Zn₂MgO₃ in P31m, trigonal | HSEsol | computed largest eigenvalue gap in the neighborhood of the Fermi level 3.136 eV | computed energy gap between occupied and unoccupied states 3.136 eV [experiment: Zn2MgO3 (alloy, P63mc): band gap 3.99 eV (film, optical transmission)]
germanium(II) sulfide, neutral S antisite on the Ge site in a sheet, 32-atom supercell | HSE06@PBE | computed largest eigenvalue gap in the neighborhood of the Fermi level 2.319 eV | computed energy gap between occupied and unoccupied states 2.319 eV
WMoO6 in P4mm | r²SCAN | computed largest eigenvalue gap in the neighborhood of the Fermi level 0.485 eV | computed energy gap between occupied and unoccupied states 0.485 eV
ordered HfGe₀.₅Si₀.₅O₄ in C2, monoclinic | LDA | computed largest eigenvalue gap in the neighborhood of the Fermi level 4.439 eV | computed energy gap between occupied and unoccupied states 4.439 eV